Calculated properties

alpha-Ga₂O₃ (space group R-3c) (-2.4% axial strain in the [11-20] direction) was studied in vdW-DF-cx, where its electron effective mass m* equals 0.23 mₑ. Experimentally, Ga2O3 (alpha (corundum, rhombohedral), R-3c) has an electron mass of 0.297 m_e (film, in the basal plane, infrared ellipsometry).